First-principles data

[rigid-ion Morse (force field)] m-zirconium dioxide, biaxially strained by -0.5% in the (010) plane: mean atomic volume = 12 A^3/atom [experimental value: unstrained ZrO2 (P21/c): volume 11.73 Å³/atom (298 K, diffraction)]
[LDA] NaAg2PS4 [No. 121], -3.6% axial strain in the [001] direction: lattice parameter a = 6.052 Å, c lattice constant = 9.041 Å, mass density = 3.991 g/cm^3, mean nearest-neighbour distance = 2.247 Å, shortest S nearest-neighbour distance = 2.051 Å, maximum distance from S to its first-shell neighbors = 2.051 Å